Calculated properties

crystal	space group	system	functional	remark	computed energy band gap [eV]	expt.
SnPb2Mg3Se6	C2/m	-	PBE0@PBE	-	1.64	-
MoPBr	P63mc	sheet, 3-layer-thick film	HSE03	doubtful: the step to a band edge, which was taken from another method's bands, may not hold here	0.00	-
indium molybdenum oxide (In2MoO6)	P42/mnm	(001) face, thickness t = 14.4 Å	PBE	-	1.09	-
hübnerite (manganese(II) tungstate)	-	-	PBEsol	doubtful	0.45	-
brookite (titania)	-	(010) face, thickness t = 13.8 Å	HSE06	-	3.80	bulk TiO2 (brookite, Pbca): band gap = 3.0 eV
1T-HfSe2	P-3m1	sheet, 3 layers	r²SCAN+rVV10	-	0.85	bulk HfSe2 (1T octahedral layered, P-3m1): band gap = 1.13 eV
potassium aluminum telluride (KAlTe2)	I4/mcm	-	HSEsol	-	2.37	-
hafnium tin sulfide (HfSn2S6)	R-3	-	HSE06@PBE	-	1.43	-
GeSiO4 (010) surface	P21/c	thickness t = 8.6 Å	PBEsol	-	3.02	-
W3S4Se2	Cm	-	LDA	-	0.83	-
rhombohedral perovskite caesium germanium iodide	-	-	HSE06@PBE	-	1.42	band gap = 1.63 eV
indium(III) nitride (11-20) surface	-	thickness t = 5.4 Å	B3LYP	-	1.50	bulk InN (P63mc): band gap = 0.69 eV